- Ge<sub>7</sub>C (space group No. 25): DFT-PBEsol K<sub>0</sub> 81 GPa
- Pd<sub>9</sub>AlIn<sub>2</sub> (space group No. 71): PET-MAD-S 1.6 (machine-learned potential) K<sub>0</sub> 143 GPa
- Fe4Ga3 (space group I4/mmm): PET-OMat-S (machine-learned potential) K<sub>0</sub> 114 GPa
- La<sub>2</sub>Sc<sub>2</sub>Ge<sub>2</sub>N (space group No. 139): DFT-HSE06 K<sub>0</sub> 86 GPa
- CdHgBe4S6 (space group P3m1): PET-OMat-S (machine-learned potential) K<sub>0</sub> 70 GPa
- SiO2 (space group Ama2): PET-OMAD-S (machine-learned potential) K<sub>0</sub> 24 GPa [experiment: SiO2 (amorphous, fused quartz): bulk modulus = 36.5 GPa]
- NaZnCl<sub>3</sub> (space group No. 148): HISS K<sub>0</sub> 33 GPa
- Na<sub>2</sub>LiInBr<sub>6</sub> (space group No. 146): PET-MAD-S 1.6 (machine-learned potential) K<sub>0</sub> 13 GPa
- Mo<sub>6</sub>IrCu (space group No. 200): DFT-PBEsol K<sub>0</sub> 280 GPa
- Au<sub>3</sub>Zn (space group No. 194): DFT-PBEsol K<sub>0</sub> 160 GPa
- TaPt (space group No. 129): DFT-PBEsol K<sub>0</sub> 254 GPa
- zincblende MgSe, at 1.5 gigapascals: DFT-PBEsol K<sub>0</sub> 54 GPa [experiment: MgSe (Fm-3m): bulk modulus = 62.8 GPa (powder, energy-dispersive X-ray diffraction under pressure)]
- HfTa<sub>3</sub>C<sub>4</sub> (space group No. 221): DFT-PBEsol K<sub>0</sub> 322 GPa
- In3GaSb4Se4 (space group Cm): HSE06+D3(BJ) K<sub>0</sub> 26 GPa
- Sc6AlN7 (space group Immm): HSE12s K<sub>0</sub> 229 GPa
- BeMgCd<sub>2</sub>Te<sub>4</sub> (space group No. 8): PET-OMAD-S (machine-learned potential) K<sub>0</sub> 42 GPa
- Ag<sub>2</sub>ZnIn (space group No. 65): MACE-MPA-0 (machine-learned potential) K<sub>0</sub> 63 GPa
- Cr<sub>2</sub>MoCo (space group No. 225): DFT-PBEsol (remark: doubtful) K<sub>0</sub> 253 GPa
- LuScCCl2 (space group P2/m): SevenNet-l3i5+D3(BJ) (machine-learned potential) K<sub>0</sub> 38 GPa
- TaW<sub>2</sub>MoCo<sub>2</sub> (space group No. 42): SevenNet-l3i5 (machine-learned potential) K<sub>0</sub> 264 GPa
- Pb<sub>3</sub>SSe<sub>2</sub> (space group No. 164): PET-OMAD-S (machine-learned potential) K<sub>0</sub> 49 GPa
- SrSnTeO<sub>6</sub> (space group No. 149): PET-OMat-S (machine-learned potential) K<sub>0</sub> 88 GPa
- Y2Pt3Si (space group R-3m): DFT-PBEsol K<sub>0</sub> 169 GPa
- V<sub>6</sub>Mo<sub>3</sub>Ti<sub>2</sub>Cr (space group No. 71): PET-OMat-S (machine-learned potential) K<sub>0</sub> 176 GPa